Calculated properties

With r²SCAN+rVV10, we obtain for the point defect Ag(In) in In2ZnZr3 [P4/mmm] (1 in every 18 substituted) a substitution energy E_sub of 0.82 eV.
Calculations on the point defect V(Ir)^0 in Fe6GaIr [R-3m] (periodic cell with 32 atoms) with r²SCAN yield a density of electronic states g(E) within roughly 0.4 eV on either side of the Fermi level of 0.470 states/eV per atom, a spin polarisation near the Fermi level of -22.87 %, a total spin moment m_s of the cell of 67.95 μ_B and a max. atomic spin moment m_s of 3.100 μ_B.
With HSE06, we obtain for the point defect C(N) (4-fold site) in Ca2N3V [Cmc21] (1 in every 18 substituted) a calculated largest spacing between adjacent energy levels near the Fermi level of 1.647 eV, a calculated electronic gap between occupied and empty levels of 1.647 eV, a total spin moment m_s of the cell of 1 μ_B and a max. atomic spin moment m_s of 0.401 μ_B.
With r²SCAN+D3(BJ), we obtain for the (0001) surface of BaMo3Te3 [P63/m] (11.4 Å film) a density of electronic states g(E) within roughly 0.2 eV on either side of the Fermi level of 0.482 states/eV per atom.
With LDA, we obtain for wolframite-type NbO4Sc (010) [P2/c] (film thickness 17.0 Å) a calculated band-gap energy of 3.56 eV. Measurements on bulk NbO4Sc (monoclinic wolframite-type, P2/c) find a band gap of 4.8 eV (powder, UV-vis diffuse reflectance).
With rev-vdW-DF2, we obtain for LaMgPd (10-10) [P-62m] (film thickness 19.8 Å) a work function φ of 2.89 eV.
With rSCAN, we obtain for the point defect Cl(O) (next to 1 W) in O3W [P63/mcm] (1 in every 18 substituted) (remark: doubtful: it includes the strain energy of another functional's geometry) a substitution energy E_sub of 1.89 eV.
Calculations on the point defect O(F) in F6PdSr [R-3] (1 in every 24 substituted) with r²SCAN yield a total spin moment m_s of the cell of 1 μ_B and a max. atomic spin moment m_s of 0.722 μ_B.
Calculations on BiInO3 (001) [Pnma] (film thickness 5.6 Å) with HSE06 yield a VBM depth below vacuum of 6.20 eV.
Calculations on the point defect V(Li)^0 in AsF6H2LiO [Imma] (periodic cell with 44 atoms) with r²SCAN yield a calculated largest spacing between adjacent energy levels near the Fermi level of 5.691 eV and a calculated electronic gap between occupied and empty levels of 0.000 eV.
With r²SCAN, we obtain for AgBiIn (100) [Immm] (film thickness 4.2 Å) a work function φ of 4.59 eV.
With r²SCAN, we obtain for the point defect V(Mg)^0 (12-fold site) in Ba2Mg17 [R-3m] (periodic cell with 38 atoms) a density of electronic states g(E) within roughly 0.4 eV on either side of the Fermi level of 0.501 states/eV per atom.
With WC, we obtain for NiPd (001) [C2/m] (film thickness 17.3 Å) a work function φ of 4.90 eV.
With PET-OMat-S (machine-learned potential), we obtain for Al5Co2Ni2Ru (010) [Amm2] (film thickness 6.0 Å) a surface energy of 1.91 J m⁻².
Calculations on the point defect V(Ga)^0 (site 6 of 7) in AlGa7Se4Te4 [P3m1] (48-site supercell, all Δμ = 0 relative to the elemental phases) with LDA (remark: doubtful: it includes the strain energy of another functional's geometry) yield a formation enthalpy of 1.68 eV.
Calculations on AlGa2Pt2 (0001) [P-3m1] (film thickness 10.3 Å) with rev-vdW-DF2 (remark: doubtful) yield a work function φ of 4.60 eV.